First-principles data

At the LDA (VWN) level, Fe7Co [Im-3m] shows a density of states N(E) averaged over approximately EF ± 0.2 eV of 0.906 states/eV per atom, a spin polarisation in the vicinity of the Fermi level of 25.89 % and a highest spin magnetic moment among all atomic sites of 2.311 Bohr magnetons. According to r2SCAN+rVV10, YGa4AlN6 [P3m1] has a theoretical band gap of 2.11 eV. At the r²SCAN level, Ag6CoO4 [P63mc] shows a highest spin magnetic moment among all atomic sites of 2.620 Bohr magnetons. According to PBEsol, α-LiFeO2-type lithium indium oxide (+2.4% biaxial strain parallel to (001), zero out-of-plane strain) has an avg. NN distance rNN of 2.180 Å, a shortest O nearest-neighbour distance of 2.164 Å and a distance from oxygen to the furthest atom in its first coordination sphere of 2.227 Å. According to PBEsol, RuB2 [Pmmn] (+2.4% biaxial strain in the (001) plane) has a lowest ω_opt(Γ) (< 0 if imaginary) of 129.5 cm^-1. According to MACE-MPA-0 (machine-learned potential), tetragonal WSi2 [I4/mmm] (-3% uniaxial strain along [100]) has an E(ε) − E(0) of 16.59 meV/atom and a uniaxial stress (tension positive) of -12.76 GPa. According to PET-OMat-S (machine-learned potential), Ti4V2CN [P-3m1] has an elastic stiffness c44 of 26.88 GPa, a Poisson's ratio from the Hill-averaged bulk and shear moduli of 0.351, a vL (polycrystal) of 6.505 km s⁻¹, a transverse elastic wave velocity in the polycrystal of 3.115 km s⁻¹ and an elastic Debye temperature θD of 441.9 K. At the PET-OMat-S (machine-learned potential) level, Hf4Sn2SiGeO16 [Pmmm] shows a cell volume per atom of 11.7 Å^3/atom. According to PBEsol, Mg2Cu3O5 [Imm2] has a formation enthalpy of -1.33 eV atom⁻¹. At the MACE-MPA-0 (machine-learned potential) level, CsNaCd8P6 [Pmmm] (remark: without LO-TO splitting) shows a highest-frequency Γ mode without LO–TO splitting of 256 cm^-1. According to r2SCAN+D3(BJ), wurtzite AlN [P63mc] has an εs of 8.1. In the lab, it shows a static permittivity of 9.14 (wurtzite). According to r²SCAN, RbAgIn2Br8 [P-1] (at 1 gigapascals) has a distance from indium to the furthest atom in its first coordination sphere of 2.821 Å and a relative volume variation of -4.410 %. At the HSE06@PBE level, HfO2 (hafnium oxide) [Pbca] shows a theoretical direct gap Eg,dir of 5.813 eV. In experiments on HfO2 (phase not stated), the smallest direct gap is 5.9 eV. According to LDA, Ge2VSbTe5 [P3m1] (biaxially strained by +1.6% in the (0001) plane) has a density of states N(E) averaged over approximately EF ± 0.2 eV of 0.448 states/eV per atom, a spin polarisation in the vicinity of the Fermi level of 90.67 % and a highest spin magnetic moment among all atomic sites of 1.989 Bohr magnetons. At the WC level, half-Heusler HfCoBi shows a formation enthalpy of -0.32 eV atom⁻¹. At the PBE level, TaVO5 [Pm] (at 9 GPa) shows a reciprocal of the direction-averaged inverse hole effective mass of 1.752 m_0. According to optB88-vdW, ZrSi3O8 [P-4m2] has a reciprocal of the direction-averaged inverse hole effective mass of 1.832 m_0. At the GW (G₀W₀@PBEsol) level, Ga3AlN4 [P-43m] shows a theoretical direct gap Eg,dir of 3.374 eV. Measurements on Ga3AlN4 (alloy, P63mc) find a band gap of 3.95 eV (film, 106 nm, 300 K, spectroscopic ellipsometry). At the PBEsol level, LaScO3 (lanthanum scandate) [P3m1] (remark: without LO-TO splitting) shows a highest-frequency Γ mode without LO–TO splitting of 576 cm^-1. According to PBEsol, rutile niobium dioxide has a crystal density of 5.968 g/cc, an avg. NN distance rNN of 2.009 Å, a lattice constant a of 4.911 Å, a c lattice constant of 2.883 Å and an average distance from the Nb site to its 6 nearest neighbors of 2.039 Å. In the lab, NbO2 (P42/mnm) shows a density of 5.9 g/cm³ (rutile type) and a = 4.84, c = 2.99 Å (rutile type, powder). According to PBE, Hf3SnO8 [Amm2] has a cell volume per atom of 11.5 Å^3/atom. At the PBEsol level, TiBiAl2O6 [R32] shows a cell volume per atom of 10.1 Å^3/atom. According to PBEsol, SiAl6 [C2/m] (with the lattice vectors of GaAl6) has an avg. NN distance rNN of 2.815 Å and an average distance from the Si site to its 12 nearest neighbors of 2.825 Å. At the PBE level, a sheet of WSSe (-2% biaxial strain in its plane) (remark: doubtful) shows a VBM depth below vacuum of 5.75 eV. According to GW (G₀W₀@PBE), rock-salt lead telluride [Fm-3m] (uniaxial ε_[001] = +2.4%, ε⊥ = 0) has a theoretical band gap of 1.06 eV. Experimentally, unstrained PbTe (rock salt, Fm-3m) has a band gap of 0.19 eV (4 K, earlier experiment). At the PBE level, CsNaMnH6 [F-43m] shows a highest spin magnetic moment among all atomic sites of 2.995 Bohr magnetons. At the PBE level, RbAu3S2 [C2/m] (uniaxial ε_[010] = -2.25%, ε⊥ = 0) shows an effective mass of electrons of 0.40 m_0. According to rVV10, Ge2TeSe [Pmc21] (biaxially strained by +2.4% in the (001) plane) has a cell volume per atom of 28.6 Å^3/atom. According to PBEsol, InY4AlN6 [P3m1] has a reciprocal of the direction-averaged inverse hole effective mass of 2.191 m_0. According to LDA, YGa2AlN4 [Pm] (biaxially strained by +0.8% in the (001) plane) has a theoretical direct gap Eg,dir of 1.883 eV. According to EAM (force field), Ti4AgCu3 [Amm2] (remark: doubtful: it relaxed to a cell whose proportions differ from the given one's by over 8%) has a cell volume per atom of 15.7 Å^3/atom. At the PBEsol level, InNaO [P4/mmm] shows a density of states N(E) averaged over approximately EF ± 0.4 eV of 0.243 states/eV per atom.